DFT results

| crystal | symmetry | case | theory | remark | electron affinity [eV] | experiment |
|---|---|---|---|---|---|---|
| 1T-hafnium diselenide | - | two-dimensional structure, 2-layer slab | LDA | - | 5.31 | - |
| 4H-tin disulfide | - | two-dimensional structure, 2-layer slab | r2SCAN+D3(BJ) | - | 5.27 | SnS2 (P-3m1): electron affinity 4.16 eV (single crystal, 300 K, slight surface contamination, possible band bending, XPS and IPES) |
| (110)-oriented mercury telluride surface | F-43m, No. 216 | 14.1-Å-thick slab | PBE | - | 4.66 | HgTe (F-43m): electron affinity 5.5 eV |
| (11-20)-oriented hexagonal zinc selenide surface | - | 11.9-Å-thick slab | HSE06+D3(BJ) | - | 3.33 | ZnSe (cubic, F-43m): electron affinity 4.09 eV |
| SC16 GaAs | Pa-3 | (110) surface, 12.2 Å film | HSE06 | - | 4.16 | GaAs (F-43m): electron affinity 4.07 eV (single crystal, (110) face, photoelectric threshold minus gap) |
| HfZrS4 | C2/m | sheet, 2 layers | HSE06@PBE | - | 4.91 | - |
| CdSb2 | Pna21 | (100) surface, 17.0 Å film | PBE+D3(BJ) | - | 3.43 | - |
| (100)-oriented tetragonal zirconia surface | - | 7.2-Å-thick slab | LDA | - | 2.82 | ZrO2 (phase not stated): electron affinity 2.07 eV |
| CrOBr | - | sheet | r2SCAN | - | 4.68 | - |
| (10-11)-oriented GeBi2Se2Te2 surface | R-3m, No. 166 | 3.6-Å-thick slab | r2SCAN | - | 4.20 | - |
| 1T-PtSSe | - | two-dimensional structure, 2-layer slab | LDA | doubtful | 5.58 | - |
| (100)-oriented AlGaP2 surface | Pmn2_1, No. 31 | 7.7-Å-thick slab | rSCAN | - | 3.87 | - |
| LaAgO2 | R-3m | (11-20) surface, 5.8 Å film | PBE | - | 1.80 | - |
| SnPtS2Se2 | Pm | sheet, 1 layer | PBE+D3(BJ) | doubtful | 4.52 | - |
| Al5P2As3 | Cm | (010) surface, 4.0 Å film | revPBE+D3(BJ) | - | 3.64 | - |
| Li2SbNbO6 | R-3 | (11-20) surface, 5.2 Å film | PBE | - | 4.13 | - |
| Sn2ZrS6 | - | neutral Sn vacancy in a sheet, cell size N_atoms = 27 | PBE | doubtful | 5.29 | - |
| In5P2Sb3 | Imm2 | (100) surface, 8.9 Å film | PBEsol | - | 3.87 | - |
| (11-20)-oriented GaInSb2 surface | P3m1, No. 156 | 9.1-Å-thick slab | HSEsol | - | 3.76 | - |
| (11-20)-oriented rhombohedral germanium selenide surface | - | 3.9-Å-thick slab | PBEsol | - | 4.07 | GeSe (Pnma): electron affinity 4.27 eV (ionisation energy less the band gap) |
| (0001)-oriented corundum-type indium oxide surface | - | 4.8-Å-thick slab | LDA | - | 4.63 | In2O3 (Ia-3): electron affinity 4.5 eV |
| (110)-oriented cubic cadmium sulfide surface | F-43m, No. 216 | 8.3-Å-thick slab | PBEsol | - | 4.33 | CdS (P63mc): electron affinity 4.8 eV (single crystal, photoemission) |
| (110)-oriented beta-silicon carbide surface | - | d_slab = 4.6 Å, hydrogen termination | PBEsol | - | 2.65 | - |
| InSb2S4Cl | C2/m, No. 12 | two-dimensional structure, 2-layer slab | PBE+D3(BJ) | - | 4.28 | - |
| 2H β-gallium selenide | - | two-dimensional structure, 1L nanosheet | LDA | - | 3.78 | GaSe (phase not stated): electron affinity 3.35 eV |
| Sc3In2AlN6 | C2/m | (100) surface, 14.3 Å film | PBEsol | - | 3.62 | - |
| (11-20)-oriented Hg4CdTe5 surface | R3m, No. 160 | 9.2-Å-thick slab | LDA | - | 4.27 | - |
| Al2SeS | R3m, No. 160 | two-dimensional structure, 1L nanosheet | HSE03 | - | 3.82 | - |
| (010)-oriented Al3InAs4 surface | Cm, No. 8 | 8.2-Å-thick slab | r2SCAN | - | 3.72 | - |
| Fe2PAsSe6 | Cm, No. 8 | two-dimensional structure, 1L nanosheet | rev-vdW-DF2 | doubtful | 5.12 | - |
| GaInSe2 | P-3m1, No. 164 | two-dimensional structure, 2-layer slab | PBE0@PBE | - | 4.05 | - |
| Al2BN3 | - | two-dimensional structure | PBE+D4 | - | 1.91 | - |